First-principles data

| Formula | Space group | System | Theory | Remark | Result | lab value |
|---|---|---|---|---|---|---|
| Cu2Au | #164 | - | PET-OMAD-S (machine-learned potential) | - | lowest zone-center optical phonon frequency (negative if imaginary) 73.78 1/cm | - |
| YFeAsS | #129 | fixed FeBiAsS cell | PBE | - | calculated band-gap energy 0.00 eV | - |
| Sn2S3Se | P3m1 | -3.6% biaxial strain in the (0001) plane, other dimensions held | PBE+D3(BJ) | - | mean NN distance 2.573 Å; minimum first-shell distance around S 2.553 Å; first-shell S bond distance (max.) 2.560 Å | - |
| TaNbO5 | Cm | - | PBE | - | E_form -2.71 eV per atom | - |
| Al5ScN6 | #156 | - | PET-MAD-S 1.6 (machine-learned potential) | - | mean atomic volume 11.0 Å3/atom | - |
| ZnCuO2 | #115 | +1% isotropic strain within the (001) plane | LDA | - | density of states within about 0.2 eV of the Fermi energy 0.589 states/eV per atom; energy relative to the unstrained structure 0.435 meV per atom; avg. in-plane stress (+ = tension) 0.674 GPa | - |
| α-quartz SiO2 | #154 | - | PBEsol | - | static relative permittivity 4.7 | static permittivity = 4.5 (quartz, at 1.8 GHz) |
| Cu2SeTe | #187 | - | PBEsol | - | E_form -0.02 eV per atom | - |
| Pb2Ge2Se3Te3 | Cm | +1.5% uniaxial strain along [010] | LDA | - | calculated band-gap energy 0.00 eV | - |
| VNiGe2Si2 | F222 | - | PW91 | - | density of states within about 0.2 eV of the Fermi energy 0.810 states/eV per atom | - |
| orthorhombic NiSi | #62 | - | PBE | - | a-axis length 5.198 Å; cell parameter along the b axis 3.338 Å; cell parameter along the c axis 5.637 Å; ρ 5.893 g/cm3; mean NN distance 2.288 Å; minimum first-shell distance around Si 2.288 Å | a = 5.182, b = 3.334, c = 5.619 Å (powder X-ray diffraction, on the paper's own axes), density = 5.927 g/cm³ (X-ray) |
| Mn4Se3Te | - | sheet, +1.5% uniaxial strain along a shortest lattice vector, other dimensions held | PBEsol | - | mean NN distance 2.363 Å; thickness between the outermost atoms 3.298 Å; minimum first-shell distance around Se 2.334 Å; first-shell Se bond distance (max.) 2.370 Å | - |
| Al2CO | #187 | - | PBE | - | ρ 3.182 g/cm3; mean NN distance 2.006 Å; a-axis length 3.475 Å; cell parameter along the c axis 4.091 Å; ⟨dNN⟩ (Al site, 4-fold coordination) 2.016 Å | Al2CO (wurtzite type, P63mc): density = 3.09 g/cm³ (X-ray density, x-ray diffraction) |
| ZnO | - | - | PBE+D3(BJ) | doubtful | Poisson's ratio (Hill) 0.369; vL (polycrystal) 5.825 km s⁻¹ | Poisson's ratio = 0.353 (wurtzite, single crystal, average computed from measured stiffnesses), longitudinal speed of sound = 6.4 km/s (zincite) |
| NbW2VS8 | #25 | +0.8% isotropic strain within the (010) plane | PBE+D3(BJ) | - | mean atomic volume 17.8 Å3/atom | - |
| Ge2Sb2Se5 | Cm | - | LDA | - | calculated band-gap energy 0.00 eV | - |